ε-InSe (P-6m2); HSE06+D3 (remark: without LO-TO splitting); top zone-centre optical mode: 230 cm⁻¹; vs lab value: highest zone-centre phonon = 226 cm⁻¹ (Raman scattering)
Ti6NbAlC4 (P-6m2); PET-MAD-S 1.6 (machine-learned potential) (remark: without LO-TO splitting); top zone-centre optical mode: 632 cm⁻¹
SrPtO3 (Imma); PET-OMat-S (machine-learned potential) (remark: without LO-TO splitting); top zone-centre optical mode: 581 cm⁻¹
IrPd7 (Fm-3m); GFN1-xTB (tight binding) (remark: without LO-TO splitting); top zone-centre optical mode: 201 cm⁻¹
PtS (P4_2/mmc), -1% strain applied along the [100] axis; BEEF-vdW (remark: without LO-TO splitting); top zone-centre optical mode: 440 cm⁻¹
full-Heusler MnCo2Ge, external pressure of 5 GPa; DFT (PBEsol) (remark: without LO-TO splitting); top zone-centre optical mode: 288 cm⁻¹
Cd2ZrO4 (Imma); DFT (PBEsol) (remark: without LO-TO splitting); top zone-centre optical mode: 621 cm⁻¹
Ag2PdS2 (Cmc2_1); r2SCAN meta-GGA (remark: without LO-TO splitting); top zone-centre optical mode: 309 cm⁻¹